Simulation summary

ordered Sn₀.₈₇₅Si₀.₁₂₅ in Cm, -1.5% biaxial strain parallel to (001) by PET-MAD-S 1.6 (machine-learned potential) => E_strain 3.695 meV per atom, ⟨σ∥⟩ (tension positive) -1.211 GPa
Ti₄CN₃ in Cmmm, uniaxially strained by +3.6% along [001] by GFN1-xTB (tight binding) => average volume per atom 9.5 Å3/atom
SRO in I4/mcm, +1.6% biaxial strain parallel to (001) by PBEsol => net spin moment 0.29 μ_B/atom [experimental value: unstrained SrRuO3 (perovskite): saturation moment per atom = 0.32 μB (approximate, ground state)]
SrCaAsCl in Pmmm by r2SCAN => CBM effective mass 0.24 mₑ
TiV₂NbO₈ in Pm, uniaxially strained by -3% along [001] by PET-OMat-S (machine-learned potential) (remark: doubtful: it relaxed to a cell whose proportions differ from the given one's by over 8%) => E_strain 1.545 meV per atom, axial stress under uniaxial loading (tensile positive) -0.907 GPa
GeSi₂O₆ in C222, +1.6% biaxial strain parallel to (001) by PBEsol => maximum first-shell Ge–neighbour separation r_max 1.734 angstrom, perpendicular strain ε⊥ along the (001) normal -2.026 %
AgLaO₂ in R-3m by GW (G0W0 from PBE) => theoretical electronic band gap 2.78 eV
Ti3MoCN3 in Amm2, -1% biaxial strain in the (001) plane by PBEsol => cell parameter a 2.965 angstrom, length of lattice vector b 5.938 angstrom, lattice constant c 8.561 angstrom, D_calc 6.470 g/cc, nearest-neighbor distance averaged over all atoms 2.066 angstrom, minimum first-shell distance around Mo 2.070 angstrom
B20 cobalt monosilicide in P2₁3, at the lattice parameters of CoGe by SevenNet-0 (machine-learned potential) => G_VRH 45.45 GPa, modulus of elasticity (Hill average) 104.0 GPa, stiffness matrix element C11 87.66 GPa, stiffness matrix element C12 29.36 GPa, stiffness matrix element C44 61.22 GPa [experimental value: unstrained CoSi (P213): C11 = 354.3 GPa (single crystal, 6.5 K, sound velocities), C12 = 133.2 GPa (single crystal, 6.5 K, sound velocities), C44 = 115.9 GPa (single crystal, 300 K)]
BN in F-43m, -1% biaxial strain in the (001) plane by r2SCAN => average volume per atom 5.8 Å3/atom [experimental value: unstrained BN (F-43m): volume = 5.91 Å³/atom (diffraction)]
RbBe₂BO₃F₂ in R32 by mBJ => CBM effective mass 0.65 mₑ
ordered Cd₀.₅Zn₀.₅S in R3m, -1% biaxial strain parallel to (0001) by PBE => E_strain 1.750 meV per atom, ⟨σ∥⟩ (tension positive) -1.113 GPa
Na3VAs2Cl2 in Fmm2, at 1 GPa by SCAN => theoretical Eg^dir 0.610 eV
ordered InTe₀.₅Se₀.₂₅S₀.₂₅ in P3m1 by r2SCAN+D3(BJ) => E_form -0.54 eV/atom
AlBNP in P-6m2, uniaxially strained by +3% along [11-20] by PBE+D3(BJ) => mean lateral strain ε_lat -0.635 %
MgCdW2O8 in P2 by RPBE (remark: doubtful: it includes the strain energy of another functional's geometry) => E_form -1.99 eV/atom